DFT results

We ran r2SCAN on the tin telluride SnTe (space group Pnma) (remark: doubtful: the gap is so narrow that the bands may be crossed or inverted) and found that its calculated smallest direct gap is 0.635 eV. As measured, SnTe (rock salt, Fm-3m) has a band gap of 0.18 eV. We ran HSEsol on Ti2N2O (space group Cmc21) and found that its calculated smallest direct gap is 3.236 eV. When the tin platinum sulfide SnPtS4 (space group P2/m) (at the lattice parameters of TiPtS4) is calculated with PBE+D3(BJ), the calculated smallest direct gap is 1.310 eV. When a sheet of Mo2SSe3 is calculated with HSE06@PBE, the calculated smallest direct gap is 2.159 eV. We ran PBE on Ba2ScTaO6 (space group Pmm2) (-1% biaxial strain in the (010) plane) and found that its calculated smallest direct gap is 1.327 eV. Experimentally, unstrained Ba2ScTaO6 (Fm-3m) has a band gap of 4.66 eV (powder, diffuse reflectance). We ran PBEsol on SiCO4 (space group C2) (at a pressure of 2.5 GPa) and found that its calculated smallest direct gap is 4.748 eV. We ran GW (G₀W₀@PBE) on HCdSeCl (space group P63mc) and found that its calculated smallest direct gap is 3.052 eV. When AlScTa2O8 (space group P2) (+3% uniaxial strain along [001], other dimensions held) is calculated with PBE, the calculated smallest direct gap is 3.644 eV. We ran r2SCANh on Ba2MgF6 (space group P-3m1) and found that its calculated smallest direct gap is 7.175 eV. When the niobium oxide Nb2O5 (space group P21/m) is calculated with PBE, the calculated smallest direct gap is 2.843 eV. In experiments on Nb2O5 (orthorhombic T-phase, Pbam), the band gap is 3.42 eV (powder, UV-vis spectroscopy). We ran PBE0@PBE on the yttrium aluminum oxide Y5Al3O12 (space group P-1) and found that its calculated smallest direct gap is 7.781 eV. We ran GW (G₀W₀@PBE) on cubic LaAlO3 (space group Pm-3m) (-1.5% biaxial strain in the (001) plane) and found that its calculated smallest direct gap is 4.758 eV. As measured, unstrained LaAlO3 (perovskite, R-3c) has a band gap of 5.6 eV.